DFT results

When rhombohedral Sb [R-3m] is calculated with LDA (VWN) (remark: doubtful), the density of states within about 0.2 eV of the Fermi energy is 0.077 states/eV per atom.
When LiGa$_{2}$Ge [Fm$\bar{3}$m] is calculated with SCAN, the density of states within about 0.2 eV of the Fermi energy is 0.573 states/eV per atom.
We ran DFT (LDA) on MgAgSb [F-43m] (at 3 GPa) and found that its density of states within about 0.2 eV of the Fermi energy is 0.149 states/eV per atom.
Experimentally, Li (Im-3m) has a plasma energy of 6.4 eV (Drude fit to optical data). When body-centered cubic metallic lithium is calculated with DFT (r2SCAN), the density of states within about 0.2 eV of the Fermi energy is 0.436 states/eV per atom, the Fermi-surface average of v$_{F}$ is 9.323 10⁵ m/s, the ħω_p (directional average) is 6.972 eV and the direction-averaged resistivity scaling figure of merit (ρ$_{0λ}$) is 9.639 10⁻¹⁶ Ω m².
When alpha-nickel sulphide [P6$_{3}$/mmc] is calculated with DFT (r2SCAN), the density of states within about 0.2 eV of the Fermi energy is 0.604 states/eV per atom, the Fermi-surface average of v$_{F}$ is 3.643 10⁵ m/s, the ħω_p (directional average) is 4.618 eV, the in-plane Drude plasma frequency is 3.976 eV, the Drude ħω_p (c-axis component) is 5.690 eV and the direction-averaged resistivity scaling figure of merit (ρ$_{0λ}$) is 10.83 10⁻¹⁶ Ω m².
We ran AM05 on Ni$_{2}$C [I4/mcm] (remark: doubtful) and found that its density of states within about 0.2 eV of the Fermi energy is 0.377 states/eV per atom.
When hcp Mg [P63/mmc] (at 0.5 GPa) is calculated with LAK (remark: doubtful), the density of states within about 0.2 eV of the Fermi energy is 0.312 states/eV per atom.
In the lab, Ag (Fm-3m) shows a plasma energy of 9.1 eV (Drude model parameter), a plasma energy of 9.02 eV (Drude fit to optical data) and a plasma energy of 9.17 eV (Drude fit to measured dielectric function). We ran PBE+rVV10L on 2H-metallic silver and found that its density of states within about 0.2 eV of the Fermi energy is 0.288 states/eV per atom, its Fermi-surface average of v$_{F}$ is 12.95 10⁵ m/s, its ħω_p (directional average) is 9.067 eV, its in-plane Drude plasma frequency is 9.066 eV, its Drude ħω_p (c-axis component) is 9.071 eV and its direction-averaged resistivity scaling figure of merit (ρ$_{0λ}$) is 8.228 10⁻¹⁶ Ω m².